Computed values

hexagonal ordered Hg0.5Cd0.5Se [P63mc]; SevenNet-l3i5+D3(BJ) (machine-learned potential); volume 29.2 A^3/atom
cubic TlCl [Fm-3m]; DFT (LDA); volume 30.2 A^3/atom; vs lab value: TlCl (Pm-3m): volume 29.68 Å³/atom (diffraction)
Ta3Ru2Rh2Co5 [Pmm2], +3% biaxial strain in the (001) plane; DFT-PBE; volume 13.7 A^3/atom
rhombohedral YZrS2 [R-3m], pressure: 9 GPa; SevenNet-0 (machine-learned potential) (remark: doubtful: it relaxed to a cell whose proportions differ from the given one's by over 8%); volume 18.2 A^3/atom
tetragonal CdTeMoO6 [P-421m], +2% equibiaxial strain in (001); PBE+D3(BJ); volume 14.5 A^3/atom; vs lab value: unstrained CdTeMoO6 (P-421m): volume 14.07 Å³/atom (293 K, diffraction)
orthorhombic VWSi2 [Pmmm]; DFT-PBE; volume 13.7 A^3/atom
rhombohedral AgCu2Al [R3m]; PET-OMat-S (machine-learned potential); volume 14.0 A^3/atom
tetragonal SiPb [I-4m2]; DFT-PBE; volume 24.7 A^3/atom
trigonal ordered W0.5Mo0.5Se0.5Te1.5 [P3m1]; rev-vdW-DF2; volume 24.1 A^3/atom
orthorhombic ordered Ga0.5Al0.5BN2 [Pmm2]; DFT (LDA); volume 9.4 A^3/atom
10H-SiC [P3m1], -1.2% uniaxial strain along [0001]; GFN1-xTB (tight binding); volume 11.2 A^3/atom; vs lab value: unstrained SiC (P3m1): volume 10.34 Å³/atom (diffraction)
trigonal GeSi2 [P-3m1], uniaxially strained by +2.4% along [1-100]; PET-MAD-S 1.6 (machine-learned potential); volume 21.2 A^3/atom
trigonal InGa2As3 [P3m1]; GFN1-xTB (tight binding); volume 24.6 A^3/atom
cubic InN; DFT-PBE; volume 16.3 A^3/atom; vs lab value: InN (P63mc): volume 15.39 Å³/atom (diffraction)
rhombohedral HfNbC2 [R-3m]; MACE-MPA-0 (machine-learned potential); volume 11.9 A^3/atom
tetragonal CaHfAg2Sn4 [P4/mmm], uniaxially strained by -1% along [110]; DFT-PBEsol; volume 21.8 A^3/atom